[HSE06] ilmenite-type MgGeO3 (R-3): calculated minimum direct band gap = 6.077 eV [measured: MgGeO3 (Pbca): optical gap = 5.68 eV (polycrystal, 295 K, diffuse reflectance)]
[DD-r²SCANH] ZrSrSO6 (P312): calculated minimum direct band gap = 5.447 eV
[WC] LiVTe2 (P63/mmc), +2% biaxial strain in the (0001) plane: calculated minimum direct band gap = 0.458 eV
[r²SCAN0] NbLi3SeTe3 (R3m): calculated minimum direct band gap = 1.846 eV
[r²SCANh] RuCaO4 (I41/a): calculated minimum direct band gap = 1.840 eV, maximum local spin moment = 1.123 μ_B
[HSE12s] ZnPbCdMgSe4 (I-4), -1% uniaxial strain along [110]: calculated minimum direct band gap = 2.799 eV
[r²SCAN+rVV10] AlAgSiSe4 (I-4): calculated minimum direct band gap = 2.747 eV
[HSE06+D3] solid hydrogen peroxide (HO) (P41212), +2.4% biaxial strain in the (110) plane, other dimensions held: calculated minimum direct band gap = 7.295 eV, strain energy Es = 0.111 meV atom⁻¹, mean in-plane normal stress in the tension-positive convention = 0.921 GPa
[LDA] beta-TeO3, +1.5% uniaxial strain along [0001]: calculated minimum direct band gap = 1.173 eV
[HSE06] Cd3BeSeTe3 (R3m): calculated minimum direct band gap = 1.364 eV, harmonic average of the effective mass of holes over crystal directions = 0.264 m0
[HSE06] wurtzite GaP (P63mc): calculated minimum direct band gap = 2.217 eV [measured: GaP (P63mc): band gap = 2.19 eV (nanostructure, film, 10 K, photoluminescence excitation)]
[r²SCAN+D4] Be4CdS2Se3 (Imm2), -1.5% uniaxial strain along [010]: calculated minimum direct band gap = 2.586 eV